LiScO2 (C2/c), on the lattice of LiAuO2 / PBEsol / nearest-neighbor distance averaged over all atoms 1.902 Å / average distance from the Sc site to its 4 nearest neighbors 2.108 Å
SnReS4 (P-6m2) / PBE+D3(BJ) / electronic density of states near the Fermi level (within about 0.2 eV) 0.381 states/eV per atom
ZnSe (P6₂22) / PET-OMAD-S (machine-learned potential) / mean atomic volume 20.2 Å^3/atom; vs experiment: ZnSe (F-43m): volume = 22.55 Å³/atom (diffraction)
Ti3InN (Pm-3m), +0.75% uniaxial strain along [110] / PBEsol / mean atomic volume 14.3 Å^3/atom
B1 InN / PBE / mean atomic volume 12.9 Å^3/atom; vs experiment: InN (P63mc): volume = 15.39 Å³/atom (diffraction)
YScAlN₃ (P3m1) / SevenNet-0+D3(BJ) (machine-learned potential) / formation energy from the elements -1.65 eV atom⁻¹
SrAl₂ZrO₆ (R32), at p = 12 GPa / MACE-MPA-0 (machine-learned potential) / mean atomic volume 9.9 Å^3/atom
Heusler FeCo₂Si, biaxial ε∥ = +0.5%, (001) plane / PW91 / total magnetic moment per atom 1.29 Bohr magnetons per atom; vs experiment: unstrained FeCo2Si (L2_1, Fm-3m): saturation moment per atom = 1.5 μB (5 K, bulk, prepared at 1000 C)
Na₅NF₂ (P4/mmm), at p = 12 GPa / LDA / mean atomic volume 12.7 Å^3/atom
AlN, uniaxially strained by +1% along [0001] / MEAM (force field) (remark: without LO-TO splitting) / ω_max(Γ) 800 cm-1; vs experiment: AlN (F-43m): highest zone-centre phonon = 646 cm⁻¹ (film, infrared spectroscopic ellipsometry)
Nb₂Mo₅ (Fmmm), uniaxially strained by +1% along [100] / PBEsol / lattice parameter a 3.195 Å / cell parameter along the b axis 4.489 Å / c-axis length 31.14 Å / D_calc 9.896 g/cm^3 / nearest-neighbor distance averaged over all atoms 2.707 Å / min. Mo–1NN distance 2.682 Å
FeS (P6₃/mmc) / PBEsol / electronic density of states near the Fermi level (within about 0.2 eV) 0.988 states/eV per atom / spin polarization P close to the Fermi level -11.60 % / largest local spin magnetic moment μ_spin 0.156 μ_B; vs experiment: FeS (hexagonal): ordered moment = 4 μB (for Fe, neutron diffraction)
C, isolated sheet, both in-plane lattice constants changed by +0.8% / PET-OMat-S (machine-learned potential) / energy relative to the unstrained structure 4.235 meV atom⁻¹ / average in-plane stress (tensile positive) 3.166 N/m
SnGeSi₂O₈ (P1), biaxial ε∥ = +2.4%, (001) plane / PBE / average electron effective mass 0.65 mₑ
InGaTe₃ (P6₃/mmc) / MACE-MPA-0 (machine-learned potential) / formation energy from the elements -0.14 eV atom⁻¹
In3PAs2 (I-4m2) / GFN1-xTB (tight binding) / mean atomic volume 27.5 Å^3/atom
SnSiO₄ (Cmmm), (001)-plane biaxial strain: -1.5%, cell clamped out of plane / PET-MAD-S 1.6 (machine-learned potential) / energy relative to the unstrained structure 8.073 meV atom⁻¹ / half-trace of the in-plane stress tensor (compression negative) -9.097 GPa
PbReSe₄ (P3m1), at p = 1.5 GPa / MS2 / total magnetic moment per atom 0.13 Bohr magnetons per atom
I, isolated sheet / PBE / work function Φ 5.63 eV
Pb4SSe3 (P4/mmm) / optB86b-vdW (remark: doubtful: it includes the strain energy of another functional's geometry) / formation energy from the elements -0.60 eV atom⁻¹
YAlO₃ (I4/mcm), at p = 2 GPa / PBEsol / enthalpy relative to the R3̄c phase 18.84 meV atom⁻¹
alpha-NaVO3 (C2/c), +0.5% biaxial strain in the (100) plane / SevenNet-0 (machine-learned potential) / energy relative to the unstrained structure 0.134 meV atom⁻¹ / half-trace of the in-plane stress tensor (compression negative) 0.279 GPa
ZnTe (P6₃mc), uniaxially strained by -1% along [0001] / PBEsol / lattice parameter a 4.285 Å / c-axis length 13.88 Å / D_calc 5.809 g/cm^3 / nearest-neighbor distance averaged over all atoms 2.612 Å / min. Zn–1NN distance 2.606 Å / maximum first-shell bond length around zinc 2.619 Å; vs experiment: unstrained ZnTe (cubic, F-43m): density = 5.636 g/cm³ (single crystal, 298 K)
HfZrTa₂W₂ (Pmma) / LDA / D_calc 15.13 g/cm^3 / nearest-neighbor distance averaged over all atoms 2.812 Å / lattice parameter a 5.466 Å / cell parameter along the b axis 5.287 Å / c-axis length 7.592 Å / average distance from the Ta site to its 6 nearest neighbors 2.702 Å
MgPbS₂ (Pmmn) / LDA / formation energy from the elements -1.12 eV atom⁻¹
HfTiGe₂ (Pmma) / PET-OMat-S (machine-learned potential) / formation energy from the elements -0.46 eV atom⁻¹
CdZnSSe (P3m1), -2.25% biaxial strain in the (0001) plane / PBEsol+D3(BJ)+U / calculated minimum vertical band gap 0.624 eV; vs experiment: Cd0.5Zn0.5S0.5Se0.5 (wurtzite, P63mc): band gap = 2.43 eV (film, 300 K, optical transmission)
Y2O3 (R-3c) / PBE (remark: without LO-TO splitting) / ω_max(Γ) 565 cm-1; vs experiment: Y2O3 (Ia-3): highest zone-centre phonon = 592 cm⁻¹ (powder, Raman)
TlAl₂CAs (P4mm), biaxial ε∥ = +3%, (001) plane / LDA (remark: doubtful: the gap is so narrow that the bands may be crossed or inverted) / calculated minimum vertical band gap 0.794 eV
RhCd₂ (P4/mmm) / MACE-MPA-0 (machine-learned potential) (remark: without LO-TO splitting) / ω_max(Γ) 193 cm-1
Al4PAs3 (Cm), -2.25% biaxial strain in the (001) plane, other dimensions held / GFN1-xTB (tight binding) / energy relative to the unstrained structure 11.36 meV atom⁻¹ / half-trace of the in-plane stress tensor (compression negative) -3.947 GPa
Co6ZrSiGe5 (P-6m2) / PET-OMat-S (machine-learned potential) / elastic stiffness coefficient c44 72.64 GPa